CoCu (C2/m)
functional: LDA
remark: doubtful: it includes the strain energy of another functional's geometry
formation energy: 0.14 eV/atom

Zn3SSe2 (R3, No. 146)
functional: PBE+D3
remark: doubtful: it includes the strain energy of another functional's geometry
formation energy: -0.78 eV/atom

In4AlP4Sb (I-4, No. 82)
functional: PBEsol+D3
formation energy: -0.23 eV/atom

FeNi2 (I4/mmm, No. 139)
functional: r2SCAN
remark: doubtful: it includes the strain energy of another functional's geometry
formation energy: -0.06 eV/atom

titanium monosilicide (Cmmm, No. 65)
functional: r2SCAN+rVV10
remark: doubtful: it includes the strain energy of another functional's geometry
formation energy: -0.55 eV/atom
measured: TiSi (Pnma): formation enthalpy -39.2 kcal/mol (298 K)

2H-tantalum disulphide (P63/mmc, No. 194)
functional: PET-OMAD-S (machine-learned potential)
remark: doubtful: it includes the strain energy of another functional's geometry
formation energy: -1.13 eV/atom
measured: formation enthalpy -354 kJ/mol (powder, Kubaschewski's thermochemical tables)

Ta2NbC3 (Immm, No. 71)
functional: PET-MAD-S 1.6 (machine-learned potential)
formation energy: -0.73 eV/atom

tetragonal CrB (I41/amd)
functional: MACE-MPA-0 (machine-learned potential)
formation energy: -0.54 eV/atom
measured: CrB (orthorhombic, Cmcm): formation enthalpy -75.4 kJ/mol

ZrTaN2 (P-3m1)
functional: PBE
remark: doubtful: it includes the strain energy of another functional's geometry
formation energy: -1.12 eV/atom

GeBiSbTe4 (R3m), sheet, 1 layer
functional: LDA
formation energy: -0.07 eV/atom

Sr2HfRuO6 (I4/m, No. 87)
functional: PBEsol
formation energy: -2.71 eV/atom

BaMg2Pb2 (P4/nmm, No. 129)
functional: PBEsol
formation energy: -0.42 eV/atom

Ti4PdPt3Sn2Si2 (Cmm2)
functional: rVV10
remark: doubtful: it includes the strain energy of another functional's geometry
formation energy: -0.69 eV/atom

CoPt2Ni (Pmmm, No. 47)
functional: PBE
formation energy: -0.10 eV/atom

Cu6TeS2Se3 (P3m1, No. 156)
functional: PBE+D3(BJ)
formation energy: -0.07 eV/atom

NbP (I41md)
functional: PBEsol
formation energy: -1.11 eV/atom

stishovite (silicon(IV) oxide)
functional: r2SCAN+D3(BJ)
remark: doubtful: it includes the strain energy of another functional's geometry
formation energy: -2.97 eV/atom
measured: formation enthalpy -874.4 kJ/mol (stishovite, 298 K)

NiAl2 (Immm, No. 71)
functional: PBE
formation energy: -0.40 eV/atom

SiGeO4 (C2221, No. 20)
functional: PBEsol
formation energy: -2.24 eV/atom

In4Ga4As3P5 (Amm2, No. 38)
functional: PBE
formation energy: -0.30 eV/atom

Bi2Sb2Se3TeS2 (Pm, No. 6)
functional: PBE+D3(BJ)
formation energy: -0.32 eV/atom

Hf2Sn2S3Se5 (Cm, No. 8)
functional: PBE+D3(BJ)
formation energy: -0.94 eV/atom

ScIn3O6 (R3)
functional: SevenNet-l3i5 (machine-learned potential)
formation energy: -2.04 eV/atom

SnHgS2 (R3m, No. 160)
functional: rev-vdW-DF2
formation energy: -0.27 eV/atom

YGaAl2O6 (R32, No. 155)
functional: LDA
remark: doubtful: it includes the strain energy of another functional's geometry
formation energy: -3.21 eV/atom

LaY2NbO7 (Cmcm, No. 63)
functional: r2SCAN
remark: doubtful: it includes the strain energy of another functional's geometry
formation energy: -3.66 eV/atom

TaNb5S4O4 (Pm, No. 6)
functional: PBE
formation energy: -1.48 eV/atom

ε-indium(II) selenide (P-6m2, No. 187)
functional: LDA
remark: doubtful: it includes the strain energy of another functional's geometry
formation energy: -0.47 eV/atom
measured: InSe (phase not stated): formation enthalpy -118 kJ/mol (powder, 298.15 K, uncertainty 13 kJ/mol, auxiliary data not documented, oxygen combustion calorimetry)

HfSnSeS3 (C2/m, No. 12)
functional: PBE+D3(BJ)
formation energy: -1.00 eV/atom

Pb3CdTe4 (R-3m)
functional: PBEsol
formation energy: -0.34 eV/atom

HfSi2N4 (Pm)
functional: PBE
remark: doubtful: it includes the strain energy of another functional's geometry
formation energy: -1.17 eV/atom

TaNb (Cmme)
functional: SevenNet-0 (machine-learned potential)
formation energy: -0.01 eV/atom